{"formula": "NaBi4Mg2O4F9", "sg": "Cmc21", "xc": "HSEsol", "calculated band gap [eV]": 4.41}
{"formula": "Ba10Ru6O31", "sg": "P31m, No. 157", "xc": "DFT-HSE06", "calculated band gap [eV]": 1.17}
{"formula": "TlGaTeS", "sg": "Fmmm, No. 69", "xc": "DFT-r2SCAN", "calculated band gap [eV]": 0.66}
{"formula": "FeAlN2", "sg": "Pna21", "xc": "DFT-HSE06", "calculated band gap [eV]": 3.26}
{"formula": "NdWN3", "sg": "Pna21", "xc": "r²SCANh", "remark": "4f levels left out", "calculated band gap [eV]": 1.88}
{"formula": "CsSrAsSe4", "sg": "P212121", "xc": "r²SCAN+rVV10", "calculated band gap [eV]": 1.61}
{"formula": "AgNO3 (lunar caustic)", "sg": "R3c, No. 161", "xc": "HSE06+D3", "calculated band gap [eV]": 3.78}
{"formula": "Mg2CdZnS4", "sg": "I-42m, No. 121", "xc": "DFT-r2SCAN", "calculated band gap [eV]": 2.91}
{"formula": "scheelite-type PbWO4", "sg": "I41/a", "xc": "r²SCANh", "calculated band gap [eV]": 4.39, "measured": "optical gap 3.8 eV (Urbach fit of room-temperature absorption edge)"}
{"formula": "Ag2SiTe2Se", "sg": "Cmc21, No. 36", "xc": "DFT-HSE06", "calculated band gap [eV]": 1.11}
{"formula": "PoO2 (polonium(IV) oxide)", "sg": "Pa-3, No. 205", "xc": "DFT-HSE06", "calculated band gap [eV]": 2.83}
{"formula": "Cs2Cd3Te4", "sg": "P2/c, No. 13", "xc": "DFT-HSE06", "calculated band gap [eV]": 2.48, "measured": "Cs2Cd3Te4 (Ibam): band gap 2.45 eV (single crystal, direct, undoped)"}
{"formula": "BeI2 (beryllium diiodide)", "sg": "Ibam, No. 72", "xc": "an optimally tuned hybrid with spin-orbit coupling", "calculated band gap [eV]": 5.46}
{"formula": "Zn2SiS2", "sg": "Imm2, No. 44", "xc": "DFT-HSE06", "calculated band gap [eV]": 2.31}
{"formula": "NaMg5CdInO8", "sg": "P1, No. 1", "xc": "DFT-HSE06", "calculated band gap [eV]": 4.05}
{"formula": "KNaCuAsS4", "sg": "I-4, No. 82", "xc": "DD-RSH-CAM with spin-orbit coupling", "calculated band gap [eV]": 3.46}
{"formula": "rhombohedral chromic sulfide", "xc": "DFT-HSE06", "calculated band gap [eV]": 1.34, "measured": "band gap 0.98 eV (powder, UV-Vis absorption)"}
{"formula": "SbAs9Cl26", "sg": "P1, No. 1", "xc": "DFT-HSE06", "calculated band gap [eV]": 2.25}
{"formula": "Tm3Ag3Sb4", "sg": "I-43d, No. 220", "xc": "DFT-HSE06", "remark": "4f levels left out", "calculated band gap [eV]": 0.96}
{"formula": "BaSrPH", "sg": "C2/m, No. 12", "xc": "r²SCAN+rVV10", "calculated band gap [eV]": 1.18}
{"formula": "K2SrBeI4Br2", "sg": "Cmc21, No. 36", "xc": "DFT-HSE06", "calculated band gap [eV]": 4.76}
{"formula": "InF (indium(I) fluoride)", "sg": "R3m, No. 160", "xc": "optB86b-vdW", "calculated band gap [eV]": 0.93}
{"formula": "Ga4TiO8", "sg": "C2/m, No. 12", "xc": "DFT-r2SCAN", "calculated band gap [eV]": 2.99}
{"formula": "CsAg3S2", "sg": "P-3m1", "xc": "DFT-HSE06", "calculated band gap [eV]": 3.01}